DFT results

Task: estimate the r2SCAN+D3(BJ) result for GaInAsBi (#25) (remark: doubtful: it includes the strain energy of another functional's geometry).
Answer: ΔH_f -0.2 eV per atom

As measured, Gd2O2Te (I4/mmm) has a volume of 19.67 Å³/atom (diffraction).
Task: estimate the PET-OMat-S (machine-learned potential) result for Gd2O2Te (I4/mmm).
Answer: cell volume per atom 20 A^3/atom

Measurements on GaS (P63/mmc) find a band gap of 2.59 eV (hexagonal, indirect).
Task: estimate the DFT (LDA) result for hexagonal GaS.
Answer: theoretical bandgap 1.3 eV

Task: estimate the DFT-PBE result for AuScO2 (#99) (remark: doubtful: it includes the strain energy of another functional's geometry).
Answer: ΔH_f -1.5 eV per atom

Task: estimate the DFT-PBEsol result for TeSnO4 (#65).
Answer: ΔH_f -1.3 eV per atom

Task: estimate the MACE-MPA-0 (machine-learned potential) result for Pb3Ge2Si (#156) (remark: without LO-TO splitting).
Answer: highest phonon wavenumber at q = 0 (without LO–TO splitting) 252 cm⁻¹

Q: What does DFT-PBEsol give for MgZn2-type W2Ni3Si (-1.5% uniaxial strain along [0001], other dimensions held)?
A: The DOS within ~0.4 eV of E_F is 0.942 states/eV per atom.

Task: estimate the MACE-MPA-0 (machine-learned potential) result for Li4Cu2AgAl (#166) (remark: without LO-TO splitting).
Answer: highest phonon wavenumber at q = 0 (without LO–TO splitting) 403 cm⁻¹

Task: estimate the DFT (r2SCAN) result for ZrVP (#62).
Answer: maximum first-shell V–neighbour separation r_max 2.602 Å

Q: What does PET-OMat-S (machine-learned potential) give for hexagonal FeSe (P63/mmc)?
A: The Voigt–Reuss–Hill shear modulus is 19.39 GPa, the VRH Young's modulus is 54.73 GPa, the elastic stiffness c11 is 132.6 GPa, the elastic stiffness c12 is 99.79 GPa, the elastic stiffness c13 is 79.15 GPa and the elastic stiffness c33 is 144.2 GPa.

Task: estimate the PET-OMat-S (machine-learned potential) result for Sr2HfTaO6 (P4/mmm) (+4.5% shear strain between [001] and [110]).
Answer: E_strained − E_unstrained 5.019 meV atom⁻¹ and shear stress σ_s 2.640 GPa

Q: What does DFT-PBE give for Ce2SnPbO6 (#146)?
A: The theoretical lowest direct bandgap is 1.452 eV.

Q: What does WC give for Zr2TaNb2N5 (R3m)?
A: The cell volume per atom is 11 A^3/atom.

Task: estimate the MS2 result for Pr2O3 (#164) (-1% uniaxial strain along [0001]).
Answer: largest local spin magnetic moment μ_spin 1.886 μ_B

Task: estimate the PET-OMAD-S (machine-learned potential) result for TaSi2C3 (P3m1) (-1.5% uniaxial strain along [0001]).
Answer: E_strained − E_unstrained 2.981 meV atom⁻¹ and uniaxial stress (tension positive) -5.510 GPa

Task: estimate the SevenNet-0 (machine-learned potential) result for Cd6PAs3 (#166).
Answer: K_0 51 GPa

Q: What does DFT-PBE give for MgZnF4 (#65) (remark: without LO-TO splitting)?
A: The highest phonon wavenumber at q = 0 (without LO–TO splitting) is 491 cm⁻¹.

Q: What does SCAN give for Ag3Cu2In (#187) (remark: doubtful: it includes the strain energy of another functional's geometry)?
A: The ΔH_f is 0.1 eV per atom.

Q: What does DFT (r2SCAN) give for a sheet of ScTeCl (+1.2% uniaxial strain in its plane, at right angles to a shortest lattice vector)?
A: The lowest Γ-point phonon frequency excluding acoustic modes (imaginary reported as negative) is 32.78 cm⁻¹.

Experiment gives RuSi (P213) a band gap of 0.26 eV (electrical transport).
Task: estimate the PBE0@PBE result for FeSi-type RuSi (#198) (remark: doubtful: the step to a band edge, which was taken from another method's bands, may not hold here).
Answer: theoretical bandgap 0.9 eV

Q: What does rev-vdW-DF2 give for TiWAl (#187)?
A: The DOS at E_F is 0.443 states/eV per atom and the avg. Fermi velocity v_F is 5.032 10⁵ m/s.

Q: What does DFT-PBEsol give for Hf2SnGeO8 (#65) (+1.5% biaxial strain in the (010) plane, other dimensions held)?
A: The electron effective mass is 0.31 m0.

Measurements on Ga2O3 (C2/m) find a highest zone-centre phonon of 767 cm⁻¹ (at room temperature, by Raman scattering, on a single crystal).
Q: What does DFT-PBEsol give for CaIrO3-type Ga2O3 (#63) (remark: without LO-TO splitting)?
A: The highest phonon wavenumber at q = 0 (without LO–TO splitting) is 630 cm⁻¹.

When InYO3 (P63cm) is measured, the band gap is 3.8 eV (powder, diffuse reflectance edge).
Task: estimate the HSE06@PBE result for InYO3 (#156).
Answer: theoretical bandgap 3.5 eV